Simulation summary

Within SCC-DFTB+LJ (tight binding), monoclinic C14H8O2 (space group #14) is found to have a theoretical lowest direct band-gap energy E_dir of 3.134 eV. As measured, unstrained KTaO3 (Pm-3m) has a smallest direct gap of 4.35 eV (single crystal, spectroscopic ellipsometry). Within HSEsol, cubic potassium tantalum oxide ((110) plane strained biaxially by +0.5%) is found to have a theoretical lowest direct band-gap energy E_dir of 4.016 eV. Within DFT-HSE06, trigonal GaSiO3 (space group #162) (sheared by +1.5% between the [1-100] and [0001] axes) is found to have a theoretical lowest direct band-gap energy E_dir of 5.402 eV, a hole effective mass (harmonic mean over directions) of 0.590 m0, a strain energy E_s of 0.373 meV/atom and a shear stress component of 0.686 GPa. triclinic PdSe6Br2 (space group #2) was studied in DFT (LDA), where its theoretical lowest direct band-gap energy E_dir equals 0.578 eV. Within MS2, trigonal Al2Cd2Te4Se (space group #164) is found to have a theoretical lowest direct band-gap energy E_dir of 0.681 eV. Within DD-RSH-CAM, monoclinic GeCl2Br2 (space group #15) (at 1.5 GPa) is found to have a theoretical lowest direct band-gap energy E_dir of 6.333 eV. Measurements on K2PtI6 (P4/mnc) find an optical gap of 1.36 eV (powder). Within HSE06@PBE, K2PtI6 (space group P4/mnc) is found to have a theoretical lowest direct band-gap energy E_dir of 1.432 eV. trigonal MgHfN2 (magnesium hafnium nitride) (space group #156) (-1.5% biaxial strain in (11-20), no Poisson relaxation) was studied in r2SCANh, where its theoretical lowest direct band-gap energy E_dir equals 4.415 eV. trigonal CsGeSbI6 (space group #149) was studied in DFT-HSE06, where its theoretical lowest direct band-gap energy E_dir equals 3.153 eV, its Hill-averaged shear modulus G_H equals 3.57 GPa, its isotropic Young's modulus in the Voigt–Reuss–Hill (VRH) scheme equals 9.46 GPa, its c11 equals 17.56 GPa, its c12 equals 8.68 GPa and its c13 equals 6.45 GPa. InAl4As4Sb (space group R3m) (+1% biaxial strain in the (0001) plane, other dimensions held) was studied in DFT-HSE06, where its theoretical lowest direct band-gap energy E_dir equals 1.241 eV, its hole effective mass (harmonic mean over directions) equals 0.257 m0, its strain energy E_s equals 2.480 meV/atom and its average in-plane stress (tensile positive) equals 1.580 GPa. trigonal Zn3Pb3Se5Te (space group #156) was studied in DFT-HSE06, where its theoretical lowest direct band-gap energy E_dir equals 1.422 eV. Experiment gives unstrained CdS (hexagonal, P63mc) a band gap of 2.42 eV. Within sX-LDA, wurtzite cadmium(II) sulfide (sheared by +3% between the [0001] and [11-20] axes) is found to have a theoretical lowest direct band-gap energy E_dir of 1.720 eV. orthorhombic Nb2MoO8 (niobium molybdenum oxide) (space group #35) was studied in TPSS, where its theoretical lowest direct band-gap energy E_dir equals 1.974 eV. Within DFT-HSE06, monoclinic SnHfS2Se2 (space group #12) (remark: doubtful) is found to have a theoretical lowest direct band-gap energy E_dir of 0.814 eV. Within optB88-vdW, SnPb4Se5 (space group R-3m) (+2.4% uniaxial strain along [1-100]) (remark: doubtful: the gap is so narrow that the bands may be crossed or inverted) is found to have a theoretical lowest direct band-gap energy E_dir of 0.332 eV. Within optB88-vdW, monoclinic C4H10Se (space group #4) is found to have a theoretical lowest direct band-gap energy E_dir of 3.472 eV.